DFT results

Crystal  Space group  Case  observed  Theory  Remark  Magnetic moment per atom [μB/atom]
Ni2Pt2Co3Mn  P-4m2  -  -  MS-B86bl  -  1.41
Fe2Mn  Fmmm  +1.6% biaxial strain parallel to (001), zero out-of-plane strain  -  DFT-r2SCAN  -  1.82
IrCe2Ge  P21/m  constrained to the La2IrGe lattice  -  rVV10+SOC  -  0.22
Ir3FeMn4  I4/mmm  -  -  optB88-vdW  -  1.85
PtCo4Mo  F-43m  biaxially strained by +1% in the (001) plane  -  DFT (LDA)  -  0.38
NpSe  Pm-3m  -  -  DFT (LDA)  -  2.24
Ni5Pt2Fe2Mn  P4/mmm  -  -  DFT-r2SCAN  -  1.39
Pd3Co5  R3m  at p = 2.5 GPa  -  DFT-PBEsol  -  1.22
PtMo2VTe8  P2/m  -  -  BEEF-vdW  -  0.14
Ga2NiRh3  P-3m1  -  -  BEEF-vdW  -  0.24
IrAgCuBr6  R3  biaxially strained by -1.2% in the (0001) plane  -  optPBE-vdW  doubtful: the smearing may have much effect on the result  0.10
FeMn3B3C  Pm  biaxially strained by +2.4% in the (001) plane  -  AM05  -  0.77
VS  P63mc  spins up-up-down-down  -  SOGGA  -  0.00
Fe3Cu4  R3  +4.5% biaxial strain in the (10-10) plane  -  DFT-PBEsol  -  1.06
Cu3Pd2Co2  Imm2  constrained to the Co2Pd2Ni3 lattice  -  DFT-HSE06  -  0.70
Rb2MgMnF6  Fm-3m  spins alternating (001) planes  -  r²SCAN-L  -  0.00
Ta2CuO6  Cmmm  -  -  WC  -  0.00
Co3FeSi2  C2/m  at p = 7.5 GPa  -  HSE12s  -  1.17
GaCo3Fe2  P-3m1  biaxially strained by +2% in the (0001) plane  -  DFT-PBEsol  -  1.61
Mn6Te5S  R32  -  -  DFT-PBEsol  not the ground state  1.79
Mn2NbTe6  C2/m  biaxially strained by +1.6% in the (010) plane  -  HSEsol  -  0.77
inverse Heusler Fe2CoSi  F-43m  -  saturation moment per atom = 1.248 μB (inverse Heusler Xa (Hg2CuTi type))  vdW-DF2  -  1.24
Ag2SmGe2  I4/mmm  -  -  PBEsol+SOC  -  1.13
Fe6Sc2N  P4/mmm  -  -  HLE17  -  1.31
ReTe2Cl12  P-1  +2.4% uniaxial strain along [001], other dimensions held  -  B1WC  -  0.20
Mg2VO3  Immm  -  -  TPSS  -  0.00
Co4NbMn  F-43m  -  -  DFT (LDA)  -  1.19
Au4FeV  Cmmm  -  -  DFT (LDA)  doubtful  0.00
VFe  Imma  -  VFe (CuZn type, Pm-3m): saturation moment per atom = 0.49 μB (0 K, ordered state)  DFT (LDA)  -  0.00
Co2ZrEr  P4/mmm  -  -  optB88-vdW+U+SOC  -  0.94
Ir3Fe  Pm-3m  biaxially strained by +2.25% in the (111) plane  -  DFT-r2SCAN  -  0.00
CoCl2  P-3m1  -  -  r²SCAN+SOC  -  1.00